Computed values

Within r²SCAN, Ti2Rh [I4/mmm] (-0.5% biaxial strain in the (100) plane) is found to have a length of lattice vector c of 9.757 Å, a crystal density of 7.278 g/cm3, an average nearest-neighbor distance of 2.671 Å, a shortest bond length from Rh to its first coordination sphere of 2.671 Å, a first-shell Rh bond distance (max.) of 2.671 Å and a relative change in the (100) interplanar spacing of 0.376 %. Experimentally, unstrained Ti2Rh (MoSi2 type, I4/mmm) has a = 3.06, c = 9.81 Å (alloy with 30 at.% Rh). Experimentally, unstrained Ti2Rh (phase not stated) has a density of 6.76 g/cm³.

Within HSE06, Ta4RhAu3 [I4/mmm, No. 139] is found to have a density of states N(E) averaged over approximately E_F ± 0.2 eV of 0.377 states/eV per atom.

Within rSCAN, YInH6 [R-3m] (remark: doubtful: it includes the strain energy of another functional's geometry) is found to have a ΔE_f of 0.07 eV/atom.

Within TASK, RbTaO3 [R-3] is found to have a m_h* (harmonic average over directions) of 1.973 m0.

Within PBEsol0, LiTlZrF6 [P312] (+3% biaxial strain in the (0001) plane) is found to have a theoretical direct band gap of 7.739 eV.

Na2TiCrTe4 [P2/m, No. 10] was studied in r²SCAN+rVV10, where its average volume per atom equals 26.4 A^3/atom.

Within MACE-MPA-0 (machine-learned potential), HfTiSi [P4/nmm, No. 129] (+2.4% [110] uniaxial strain) (remark: without LO-TO splitting) is found to have a highest-frequency Γ mode without LO–TO splitting of 310 cm^-1.

Pb3Sn3SeS5 [Cm, No. 8] was studied in r²SCAN+rVV10 (remark: doubtful), where its CBM effective mass equals 0.25 m0.

Within vdW-DF3-opt2, Ba3SrMg2P4 [Cm, No. 8] is found to have a ΔE_f of -1.07 eV/atom.

ε-InSe [P-6m2, No. 187] (at 6 GPa) was studied in HSE06+D3(BJ), where its theoretical direct band gap equals 1.448 eV. When InSe (P-6m2) at ambient pressure is measured, the band gap is 1.31 eV (4 K, near-band-edge photoluminescence peak).

GaAl2N2As [I-4m2, No. 119] was studied in PBEsol, where its bulk modulus K equals 132 GPa.

Within HSEsol, BeLi2Cl4 [I-42m] (remark: without LO-TO splitting) is found to have a highest-frequency Γ mode without LO–TO splitting of 566 cm^-1.